Calculated properties

Within MACE-MPA-0 (machine-learned potential), Ru<sub>7</sub>Rh<sub>2</sub>Ni [P3m1] is found to have a volume of 14 Å³ per atom.

NbPtS<sub>4</sub> [P2/m] was studied in rev-vdW-DF2, where its volume equals 20 Å³ per atom.

Within DFT-PBEsol, FeCo3Ni3 [P63/m] (-1.2% biaxial strain in the (0001) plane) is found to have a volume of 10 Å³ per atom.

RaPtCl<sub>6</sub> [R-3m] was studied in SG4, where its volume equals 26 Å³ per atom.

Zr3Pd5 [P4/mmm] (+2.25% uniaxial strain along [110]) was studied in DFT-PBEsol, where its volume equals 17 Å³ per atom.

CsInCl3 [Pm-3m] was studied in DFT-PBEsol, where its volume equals 31 Å³ per atom.

Cd<sub>3</sub>Be<sub>2</sub>Se<sub>4</sub>Te [Imm2] was studied in hybrid DFT (HSE06), where its volume equals 24 Å³ per atom.

Within DFT (r2SCAN), Ti2Bi [I4/mmm] (at 2 GPa) is found to have a volume of 20 Å³ per atom.

Within DFT-PBEsol, Pb4SnS3Se2 [I4/mmm] (-1% uniaxial strain along [110]) is found to have a volume of 26 Å³ per atom.

Within DFT (LDA), TaVSi2As2 [P4mm] is found to have a volume of 15 Å³ per atom.

Within BEEF-vdW, Sr3GeS [Pm-3m] is found to have a volume of 36 Å³ per atom.

Ti<sub>5</sub>Co<sub>6</sub>Ni [Immm] (P = 1.5 GPa) was studied in PET-MAD-S 1.6 (machine-learned potential), where its volume equals 12 Å³ per atom.

A15 Cr<sub>3</sub>Ir was studied in DFT-PBEsol, where its volume equals 12 Å³ per atom. In experiments on it, the volume is 12.85 Å³/atom (diffraction).

Within OFR2, Ru<sub>3</sub>PtNiAl<sub>5</sub> [P4mm] is found to have a volume of 13 Å³ per atom.

Within SG4, BaScGeF [P4/nmm] is found to have a volume of 24 Å³ per atom.

Within DFT (LDA), NaInBi [P1] is found to have a volume of 30 Å³ per atom.